DFT results

Within HSEsol, LiAgO (space group I4/mmm) (started as I4/mmm) is found to have a computed energy band gap of 2.3 eV.
Within PW91, Zr2Ti3N5 (space group R-3m) (+1% biaxial strain in the (0001) plane) is found to have a DOS within ~0.2 eV of EF of 0.412 states/eV per atom.
K2WAgCl6 (space group Fm-3m) was studied in PET-MAD-S 1.6 (machine-learned potential), where its minimum optical phonon frequency ω_min at the Γ point (imaginary modes negative) equals -62.66 cm^-1.
CSi2 (space group P-3m1) was studied in DFT-PBEsol, where its DOS within ~0.2 eV of EF equals 0.220 states/eV per atom.
PbSiAs2 (space group R3m) was studied in revPBE+D3(BJ), where its ΔEf equals 0.2 eV/atom.
Within PET-MAD-S 1.6 (machine-learned potential), CuO (space group P42/mmc) (remark: without LO-TO splitting) is found to have a highest phonon wavenumber at q = 0 (without LO–TO splitting) of 544 cm^-1. In experiments on CuO (monoclinic (tenorite), C2/c), the highest zone-centre phonon is 625 cm⁻¹ (powder, 300 K, Raman spectroscopy).
CsSrBr3 (cesium strontium bromide) (space group Cm) (on the lattice of CsSrI3) was studied in DFT-PBEsol (remark: doubtful: the cells may differ in a second way, such as a distortion that only some of them made, so their differences needn't come from the stated change), where its harmonic mean of the directional hole effective masses equals 2.569 m0.
In2Ga3PAs4 (space group R3m) was studied in DFT (r2SCAN), where its ΔEf equals -0.4 eV/atom.
LuSbO4 (space group P2_12_12) was studied in SevenNet-0+D3(BJ) (machine-learned potential) (remark: without LO-TO splitting), where its highest phonon wavenumber at q = 0 (without LO–TO splitting) equals 716 cm^-1.
Within DFT-PBEsol, HfGeSi2O8 (space group Pmmm) (at 5 GPa) is found to have an effective mass of electrons of 0.46 m0.
TiIrO4 (space group I-4m2) (+2% uniaxial strain along [110]) was studied in DFT-PBE, where its cell parameter a equals 3.877 angstrom, its c equals 9.809 angstrom, its theoretical density equals 6.854 g/cc, its mean nearest-neighbor separation equals 1.984 angstrom, its smallest first-neighbour distance of iridium equals 1.987 angstrom and its longest Ir–X distance (X = first-shell neighbor) equals 2.048 angstrom.
ScB3O6 (space group C2) was studied in MACE-MPA-0 (machine-learned potential) (remark: without LO-TO splitting), where its highest phonon wavenumber at q = 0 (without LO–TO splitting) equals 1412 cm^-1.